With WC, we obtain for zinc-blende CuO a DOS near E_F (about ±0.2 eV) of 1.147 states/eV per atom and an average v_F of 2.827 10⁵ m/s. Calculations on Ni₃Al₄ (space group C2/m) (uniaxial strain ∥ [001]: +1%) with DFT-PBE yield a DOS near E_F (about ±0.2 eV) of 0.502 states/eV per atom, a strain energy per atom of 0.151 meV atom⁻¹ and a uniaxial normal stress (compression negative) of 0.447 GPa. In the lab, BiFeO3 (R3c) shows an ordered moment of 3.9 μB (for Fe, give or take 0.2, including the spin that spreads onto neighbouring oxygen, at 5 K, by inelastic neutron scattering, on a single crystal). With DFT (LDA), we obtain for BiFeO3 (space group R3c) (remark: not the ground state) a DOS near E_F (about ±0.2 eV) of 0.588 states/eV per atom, a spin polarisation near the Fermi level of -52.47 % and a maximum spin magnetic moment on a single atom of 3.044 μB. With DFT-PBE, we obtain for SrPdZnGe₂ (space group I4̄m2) (uniaxial strain ∥ [100]: +3%) (remark: doubtful) a DOS near E_F (about ±0.2 eV) of 0.348 states/eV per atom and a strain energy per atom of 5.238 meV atom⁻¹. With DFT-PBEsol, we obtain for TiCu (space group P6̄m2) ((0001) plane strained biaxially by -0.8%) a DOS near E_F (about ±0.2 eV) of 1.032 states/eV per atom, an average v_F of 3.030 10⁵ m/s, a strain energy per atom of 1.476 meV atom⁻¹ and a ⟨σ_∥⟩ (tension positive) of -1.812 GPa. Calculations on CuPt-type GaAs₀.₅Sb₀.₅ ((0001) plane strained biaxially by -1.5%) with DFT-r2SCAN yield a DOS near E_F (about ±0.2 eV) of 0.009 states/eV per atom, a strain energy per atom of 5.460 meV atom⁻¹ and a ⟨σ_∥⟩ (tension positive) of -2.238 GPa. Calculations on CuCoNi2Al4 (space group Pmmm) with DFT-PBEsol yield a DOS near E_F (about ±0.2 eV) of 0.459 states/eV per atom. Calculations on Pt2Sn3 (space group P63/mmc) with DFT (LDA) yield a DOS near E_F (about ±0.2 eV) of 0.330 states/eV per atom. With DFT-PBEsol, we obtain for PtPdGeSi (space group Pmc2₁) (ε = +1.6% along [001], all other strain components zero) a DOS near E_F (about ±0.2 eV) of 0.245 states/eV per atom, a strain energy per atom of 2.949 meV atom⁻¹ and a uniaxial normal stress (compression negative) of 3.909 GPa. With DFT-PBEsol, we obtain for Hf₄W₂BN (space group P3̄m1) a DOS near E_F (about ±0.2 eV) of 1.016 states/eV per atom. With GFN1-xTB (tight binding), we obtain for WMoS4 (space group P2/m) a DOS near E_F (about ±0.2 eV) of 0.463 states/eV per atom. With optB88-vdW, we obtain for BaNbMnSb₂ (space group I4̄m2) (constrained to the BaNbMnAs₂ lattice) a DOS near E_F (about ±0.2 eV) of 0.533 states/eV per atom, a spin polarisation near the Fermi level of -24.55 % and a maximum spin magnetic moment on a single atom of 2.421 μB.